MS2 predicts that CsRbCaClI3 (Imm2) has a mean electron mass of 0.38 m_e.

r2SCAN+rVV10 gives Mg3Rh2Cu intermetallic (Cmmm) a volume of 15 Å³/atom.

Measurements on unstrained HfB2 (P6/mmm) find a volume of 9.90 Å³/atom (diffraction). OFR2 predicts that AlB2-type HfB2 (P6/mmm) (+1.5% biaxial strain in the (10-10) plane) has a volume of 10 Å³/atom.

RPA@r2SCAN gives Ir2NiGa (P4/mmm) (remark: doubtful: it includes the strain energy of another functional's geometry) an energy of formation of -0.2 eV/atom.

r2SCAN predicts that Si4C3Ge (Pmm2) has a density of states within about 0.2 eV of the Fermi level of 0.095 states/eV per atom.

HSEsol gives K2TeBr4I2 (C2/m) a calculated band gap of 2.4 eV.

r2SCAN+D3(BJ) gives TaSnSSe3 (P3m1) a density of states within about 0.2 eV of the Fermi level of 0.363 states/eV per atom.

HSE06 predicts that PbCd3S4 (Cm) (+3% biaxial strain in the (100) plane, other dimensions held) has a calculated smallest direct gap of 2.508 eV, an energy relative to the unstrained cell of 12.99 meV/atom and a mean in-plane stress, positive in tension of 2.468 GPa.